| Formula | Symmetry | Case | Method | Remark | Result | experiment |
|---|---|---|---|---|---|---|
| Al$_2$AsSb | P3m1 | - | r2SCAN | - | hole mass (harmonic mean over directions) 0.261 m_e | - |
| InCoF4 | P-43m | - | CHGNet 0.3.0 (machine-learned potential) | - | volume 17.7 Å³ per atom | - |
| Cd$_3$Se$_2$SnTe$_2$ | Pm | using the SnGe$_3$Se$_2$Te$_2$ cell parameters | LDA | - | density of states within about 0.2 eV of the Fermi level 0.241 states/eV per atom | - |
| OPb | - | atomically thin sheet, in-plane uniaxial ε = +3%, ⊥ shortest lattice translation | PBE | - | energy relative to the unstrained cell -0.056 meV/atom; uniaxial stress, positive in tension -0.001 N/m | - |
| K2SrCdSb2 | Pmc21 | - | r2SCAN | - | volume 33.9 Å³ per atom | - |
| B$_5$N$_8$Sb$_3$ | P3m1 | - | r2SCAN | - | density of states within about 0.4 eV of the Fermi level 0.088 states/eV per atom | - |
| Fe | I4/mmm | - | r2SCAN | - | volume 11.6 Å³ per atom | Fe (Im-3m): volume = 11.73 Å³/atom (diffraction) |
| MnO$_8$SnTa$_2$ | C2/m | under biaxial strain of +1.6% in the (100) plane | PBEsol | - | longest distance from Sn to its first shell of neighbours 2.086 Å; strain normal to the (100) plane -1.478 % | - |
| N$_2$SiZn | P$\bar{6}$m2 | under 1.5 GPa pressure | LDA | - | volume 11.2 Å³ per atom | - |
| C$_3$Nb$_2$Ta | R32 | +3% uniaxial strain parallel to [0001] | PET-MAD-S 1.6 (machine-learned potential) | without LO-TO splitting | highest zone-center phonon frequency 492 cm⁻¹ | - |
| Ga4Te2SeS | Pm | - | PBE+D3(BJ) | doubtful | density 5.060 g/cm³ | - |
| MgN$_2$Si | P3m1 | - | LDA | doubtful | hole mass (harmonic mean over directions) 0.984 m_e | - |
| C$_5$Si$_4$Ti | R3m | - | r2SCAN | - | mean electron effective mass 1.01 electron masses | - |
| IrO$_5$W | Amm2 | - | PBE | doubtful: it includes the strain energy of another functional's geometry | formation energy -1.35 eV per atom | - |
| O$_4$SiTi | Cmmm | - | PBEsol | - | formation energy -2.93 eV per atom | - |
| AlGa$_2$N$_2$Sb | I$\bar{4}$m2 | - | PET-MAD-S 1.6 (machine-learned potential) | - | lowest optical phonon at the zone centre (negative if imaginary) -44.35 cm⁻¹ | - |